DFT results

Q: What does PBE give for GaAl2PAs2 (Pm)?
A: The theoretical maximum gap around the Fermi energy is 1.403 eV and the theoretical HOMO-LUMO energy gap ΔE_HL is 1.403 eV.

Q: What does HSE06@PBE give for InGa2Al3N6 (Cm)?
A: The theoretical maximum gap around the Fermi energy is 3.139 eV and the theoretical HOMO-LUMO energy gap ΔE_HL is 3.139 eV.

Task: estimate the PBEsol result for Ga3PAs2 (Imm2).
Answer: theoretical maximum gap around the Fermi energy 0.842 eV and theoretical HOMO-LUMO energy gap ΔE_HL 0.842 eV

Task: estimate the PBE+D3(BJ) result for neutral sulfur on the tellurium site (S_Te) in In4TeSe2S (P3m1) (32-atom cell).
Answer: theoretical maximum gap around the Fermi energy 0.292 eV and theoretical HOMO-LUMO energy gap ΔE_HL 0.292 eV

Task: estimate the PBEsol result for Na2BrCl (P4/mmm).
Answer: theoretical maximum gap around the Fermi energy 4.449 eV and theoretical HOMO-LUMO energy gap ΔE_HL 4.449 eV

Q: What does PBE give for CdZn2Te3 (P3m1)?
A: The theoretical maximum gap around the Fermi energy is 0.715 eV and the theoretical HOMO-LUMO energy gap ΔE_HL is 0.715 eV.

Q: What does PBE give for a gallium-for-zinc substitution (Ga_Zn) in ScZnAlO4 (R3m) (1 in 4)?
A: The theoretical maximum gap around the Fermi energy is 3.179 eV and the theoretical HOMO-LUMO energy gap ΔE_HL is 0.000 eV.

Task: estimate the LDA result for In2Al3As5 (Cm).
Answer: theoretical maximum gap around the Fermi energy 0.543 eV and theoretical HOMO-LUMO energy gap ΔE_HL 0.543 eV

Task: estimate the vdW-DF2 result for WMoS4 (P-6m2).
Answer: theoretical maximum gap around the Fermi energy 0.813 eV and theoretical HOMO-LUMO energy gap ΔE_HL 0.813 eV
Measurements on WMoS4 (alloy, P63/mmc) find a band gap of 1.4 eV (photoluminescence at ambient conditions).

Q: What does HSE06 give for α-NaFeO2-type KBiS2?
A: The theoretical maximum gap around the Fermi energy is 2.216 eV and the theoretical HOMO-LUMO energy gap ΔE_HL is 2.216 eV.
Experiment gives KBiS2 (R-3m) a band gap of 1.55 eV (powder, diffuse reflectance).

Q: What does LDA give for a neutral Si interstitial in diamond cubic Si (Fd-3m) (54-atom cell)?
A: The theoretical maximum gap around the Fermi energy is 0.463 eV and the theoretical HOMO-LUMO energy gap ΔE_HL is 0.000 eV.
Experiment gives undoped Si (diamond cubic, Fd-3m) a band gap of 1.12 eV (300 K, absorptance spectroscopy with Tauc analysis).

Task: estimate the HSE06 result for a neutral vacancy on the scandium sublattice (V_Sc) in ScInN2 (P4/mmm) (32-atom cell).
Answer: theoretical maximum gap around the Fermi energy 1.286 eV, theoretical HOMO-LUMO energy gap ΔE_HL 0.000 eV and largest local magnetic moment (spin contribution) 0.133 μB

Task: estimate the HSE06 result for Te substituting for I (site 1 of 3) in Cs2Mg2Br3I3 (Pm) (16.7% Te).
Answer: theoretical maximum gap around the Fermi energy 3.254 eV and theoretical HOMO-LUMO energy gap ΔE_HL 0.000 eV

Q: What does HSE06 give for trigonal Te (P3121)?
A: The theoretical maximum gap around the Fermi energy is 0.370 eV and the theoretical HOMO-LUMO energy gap ΔE_HL is 0.370 eV.
When it is measured, the band gap is 0.33 eV (298 K).

Task: estimate the r2SCAN result for neutral hafnium on the magnesium site (Hf_Mg) (6-fold site) in Mg4HfZrO8 (C2/m) (28-atom cell) (remark: doubtful: the moment doesn't fit the electron count, so bands are partly filled on this k-mesh).
Answer: theoretical maximum gap around the Fermi energy 3.794 eV and theoretical HOMO-LUMO energy gap ΔE_HL 0.000 eV

Task: estimate the LDA result for a neutral nitrogen interstitial (N_i) in willemite-II Si3N4 (I-43d) (28-atom cell).
Answer: theoretical maximum gap around the Fermi energy 1.593 eV and theoretical HOMO-LUMO energy gap ΔE_HL 0.219 eV
As measured, undoped Si3N4 (amorphous) has a band gap of 5.0 eV (stoichiometric).